Computed values

| Formula | Space group | Case | Functional | Remark | Result | lab value |
|---|---|---|---|---|---|---|
| AlPS4 | I222 | +2.4% biaxial strain in the (001) plane, other dimensions held | MACE-MPA-0+D3(BJ) (machine-learned potential) | doubtful: it relaxed to a cell whose proportions differ from the given one's by over 8%; without LO-TO splitting | highest zone-center phonon 560 cm⁻¹ | - |
| PtNi4 | R-3m | - | PW91 | - | density of states within about 0.2 eV of the Fermi level 1.649 states/eV per atom; spin polarisation near the Fermi level -77.45 %; largest spin moment on one atom 0.737 μB | - |
| ordered InTe0.5Se0.5 | - | 2D slab, -1% biaxial strain in its plane | LDA | - | ionization energy 5.42 eV | - |
| Cd2In2O5 | P6_3/mmc | on the lattice of Zn2In2O5 | PBE | - | theoretical smallest direct gap 0.355 eV | - |
| LaTa3O9 | C2/m | - | SevenNet-0 (machine-learned potential) | - | volume 14.4 Å³ per atom | LaTa3O9 (Pnma): volume = 12.11 Å³/atom (diffraction) |
| MoN | P63/mmc | +2.4% uniaxial strain along [0001] | LDA | - | theoretical band gap 0.00 eV | unstrained MoN (P63mc): band gap = 0 eV (a metal, no gap) |
| Rb2SBr3I3 | R3m | +3% shear strain between [0001] and [1-100] | PET-OMat-S+D3(BJ) (machine-learned potential) | - | energy relative to the unstrained cell 0.608 meV/atom; shear stress 0.190 GPa | - |
| α-V2O5 | Pmmn | at 0.5 GPa | HSE03 | - | theoretical smallest direct gap 3.298 eV | V2O5 (Pmmn) at ambient pressure: smallest direct gap = 2.3 eV (powder, diffuse reflectance) |
| hcp Cu | P63/mmc | +1.6% biaxial strain in the (0001) plane | PBE | - | density of states within about 0.2 eV of the Fermi level 0.336 states/eV per atom; mean Fermi velocity 9.778 10⁵ m/s; energy relative to the unstrained cell 4.880 meV/atom; mean in-plane stress, positive in tension 4.018 GPa | - |
| bct Sn | I4/mmm | -3.6% uniaxial strain along [100] | SCAN | - | theoretical band gap 0.00 eV | unstrained Sn (α, Fd-3m): band gap = 0.0 eV (0 K) |
| ordered Hg0.25Zn0.75Se0.5Te0.5 | Pmm2 | +1.5% uniaxial strain along [100] | PBEsol | without LO-TO splitting | highest zone-center phonon 207 cm⁻¹ | - |
| NaAgTa2O6 | R3 | at 2 GPa | HSE06@PBE | - | theoretical smallest direct gap 3.993 eV | - |